orthorhombic Al5N3PAs (Imm2, #44) was studied in HSE06 hybrid DFT, where its calculated Eg^dir equals 0.998 eV.
Within HSE06+D3, monoclinic C24H16S2 (P21/c, #14) (at 0.5 GPa) is found to have a calculated Eg^dir of 2.576 eV and a hole effective mass mh* harmonically averaged over directions of 2.223 m_e.
Experiment gives CdGeAs2 (I-42d) a band gap of 0.53 eV (0 K). chalcopyrite CdGeAs2 (I-42d) was studied in HSE06 hybrid DFT, where its calculated Eg^dir equals 0.469 eV.
monoclinic cadmium iodide CdI3 (C2, #5) was studied in r2SCAN+rVV10, where its calculated Eg^dir equals 2.223 eV.
Within r2SCAN meta-GGA, tetragonal yttrium palladium oxide Y2Pd2O5 (P42/m, #84) (lattice parameters set to Y2Co2O5 values) is found to have a calculated Eg^dir of 1.972 eV.
Within HSE06+D3(BJ), C7H10O5 (P21) (at 0.5 GPa) is found to have a calculated Eg^dir of 6.363 eV.
Within r2SCAN meta-GGA, monoclinic magnesium tantalum oxide Mg2Ta2O7 (C2/m, #12) is found to have a calculated Eg^dir of 4.515 eV.
Within GLLB-SC, KAg3ZrSe2S2 (Cmm2) is found to have a calculated Eg^dir of 3.030 eV.
When HgSe (F-43m) at ambient pressure is measured, the band gap is 0.0 eV (zero-gap material). Within GW (G0W0@PBE), cinnabar-type HgSe (at 2 GPa) is found to have a calculated Eg^dir of 1.177 eV.
Within SCAN0, tetragonal NaClF (I4/mmm, #139) (+1.6% biaxial strain in (110), no Poisson relaxation) is found to have a calculated Eg^dir of 4.792 eV.
HfTiSnS6 (Cm) was studied in r2SCAN+D3(BJ), where its calculated Eg^dir equals 1.002 eV.
monoclinic C7H6Cl4N2O2 (Cc, #9) (at 2 GPa) was studied in r2SCAN meta-GGA, where its calculated Eg^dir equals 3.001 eV.
monoclinic ordered Al2Te0.5Se2.5 (C2, #5) was studied in HSE06 hybrid DFT, where its calculated Eg^dir equals 1.728 eV and its median ħω of optical transitions equals 5.296 eV.
rhombohedral LiBrF6 (R-3m, #166) was studied in HSE06 hybrid DFT, where its calculated Eg^dir equals 4.840 eV and its hole effective mass mh* harmonically averaged over directions equals 1.805 m_e.
monoclinic ZrSnS2Se2 (Cm, #8) (+1.5% (010) biaxial strain) was studied in r2SCANh, where its calculated Eg^dir equals 0.621 eV.
Within HSE06 hybrid DFT, orthorhombic NaHCl2 (Pnnm, #58) ([010] axis strained uniaxially by +3%) is found to have a calculated Eg^dir of 6.829 eV, a hole effective mass mh* harmonically averaged over directions of 1.463 m_e, a strain energy of 1.073 meV atom⁻¹ and an axial stress under uniaxial loading (tensile positive) of 0.565 GPa.
Pb5SnSe6 (C2/m) was studied in r2SCAN meta-GGA, where its calculated Eg^dir equals 0.401 eV.
Within HSE06 hybrid DFT, rhombohedral Ga2Al2B3As7 (R3m, #160) (+3% biaxial strain in (0001), no Poisson relaxation) is found to have a calculated Eg^dir of 0.787 eV, a strain energy of 21.19 meV atom⁻¹ and an average of the two in-plane principal stresses (tension taken as positive) of 5.735 GPa.
Within HSE06 hybrid DFT, Rb2TiClBr5 (I4mm) is found to have a calculated Eg^dir of 2.765 eV.
Within HISS, monoclinic C3H6N2S (P21/c, #14) (at 2 GPa) is found to have a calculated Eg^dir of 5.340 eV.
Within optB88-vdW, triclinic C2H7N3O2 (P-1, #2) is found to have a calculated Eg^dir of 3.786 eV.
Within HSE06 hybrid DFT, monoclinic CoTeBr (P21/m, #11) (lattice parameters set to CoTeI values) is found to have a calculated Eg^dir of 1.567 eV.
monoclinic K2CN2 (C2/m, #12) was studied in HSE06 hybrid DFT, where its calculated Eg^dir equals 4.459 eV.
monoclinic AgH4C2N3Se2 (P21/c, #14) was studied in revPBE0, where its calculated Eg^dir equals 3.921 eV.
tetragonal Fe-Ga-Al compound FeGaAl (I4mm, #107) (at 2 GPa) was studied in PBE0, where its calculated Eg^dir equals 2.151 eV.
cubic Tl2RbAsF6 (Fm-3m, #225) was studied in evGW@r2SCAN, where its calculated Eg^dir equals 5.483 eV and its median ħω of optical transitions equals 10.97 eV.
rhombohedral AgGaSTe (R3m, #160) was studied in rev-vdW-DF2 (remark: doubtful: the gap is so narrow that the bands may be crossed or inverted), where its calculated Eg^dir equals 0.670 eV.
monoclinic barium tin telluride Ba2SnTe3 (C2/c, #15) (+0.75% (001) biaxial strain) was studied in DFT (PBEsol), where its calculated Eg^dir equals 1.676 eV.
As measured, unstrained SiO2 (P42/mnm) has an optical gap of 8.75 eV (single crystal, 290 K, optical absorption threshold). Within B1WC, β-tridymite SiO2 (+2.25% shear deformation between [11-20] and [0001]) is found to have a calculated Eg^dir of 7.202 eV.
monoclinic strontium gallium arsenide Sr3Ga2As4 (C2/c, #15) was studied in HSE06 hybrid DFT, where its calculated Eg^dir equals 1.474 eV.
triclinic C6H16O14 (P-1, #2) (at 4 GPa) was studied in DSH, where its calculated Eg^dir equals 9.789 eV.
SrCa2MoN4 (Pmn21) (at 8 GPa) was studied in DD-r2SCANH, where its calculated Eg^dir equals 4.171 eV.